Computed values

When MnO₆Sr₂W (#14) (+2.4% biaxial strain in the (100) plane) is calculated with PBEsol0 (remark: not the ground state), the magnetic moment is 0.50 μB/atom. When tetragonal NpNi$_{2}$Si$_{2}$ (I4/mmm, tetragonal) ((110)-plane biaxial strain: +1.5%) is calculated with mBEEF, the magnetic moment is 0.08 μB/atom. When Fe2P (hexagonal Fe2P type, P-62m) is measured, the saturation moment per atom is 0.9567 μB (magnetisation). When tetragonal Fe$_{2}$P (I4/mcm, tetragonal) is calculated with AM05, the magnetic moment is 0.93 μB/atom. We ran TPSSh on Ba2UCrO6 (Fm-3m) and found that its magnetic moment is 0.40 μB/atom. We ran DFT (PBEsol) on orthorhombic Pt$_{4}$NiGa (Cmmm, orthorhombic) (in the ferromagnetic phase) and found that its magnetic moment is 0.11 μB/atom. When orthorhombic MnRhNiAl (Pmmm, orthorhombic) is calculated with DFT (r2SCAN), the magnetic moment is 1.20 μB/atom. We ran LDA+U on cubic MgVF$_{6}$ (Fm$\bar{3}$m, cubic) and found that its magnetic moment is 0.12 μB/atom. We ran vdW-DF-cx on tetragonal Na$_{2}$MnSnS$_{4}$ (I$\bar{4}$, tetragonal) and found that its magnetic moment is 0.00 μB/atom. In the lab, unstrained Fe0.25Co0.25Ni0.25Pt0.25 (alloy, Fm-3m) shows a saturation moment per atom of 1.464 μB (magnetization isotherm at 50 K). We ran DFT (PBEsol) on orthorhombic FeCoPtNi (Pmmm, orthorhombic) (+1.5% uniaxial deformation along [010], cell otherwise fixed) and found that its magnetic moment is 1.40 μB/atom. When rhombohedral Ag$_{2}$MoBr$_{6}$ (R$\bar{3}$, rhombohedral) (+1% strain applied along the [11$\bar{2}$0] axis) is calculated with rev-vdW-DF2, the magnetic moment is 0.22 μB/atom. We ran DFT (r2SCAN) on monoclinic MoAu$_{5}$ (P2/m, monoclinic) ((001)-plane biaxial strain: +1.6%) and found that its magnetic moment is 0.00 μB/atom. When trigonal RuRh$_{4}$Ni$_{5}$ (P3m1, trigonal) ((0001)-plane biaxial strain: +0.75%) is calculated with DFT (r2SCAN), the magnetic moment is 0.56 μB/atom. We ran SCAN on V2FeCo (P4/mmm) and found that its magnetic moment is 0.66 μB/atom. We ran r2SCAN+rVV10 on MoCo5Al2 (R-3m) (remark: doubtful) and found that its magnetic moment is 1.02 μB/atom. We ran DFT (PBEsol) on tetragonal Fe$_{2}$PtAl$_{3}$ (P4/mmm, tetragonal) and found that its magnetic moment is 0.09 μB/atom. Experimentally, unstrained MnB2 (AlB2 type, P6/mmm) has a saturation moment per atom of 0.0833 μB (bulk magnetic measurements). We ran DFT (PBEsol) on AlB2-type MnB$_{2}$ (+1.12% shear, axes [1$\bar{1}$00] and [0001]) and found that its magnetic moment is 0.00 μB/atom.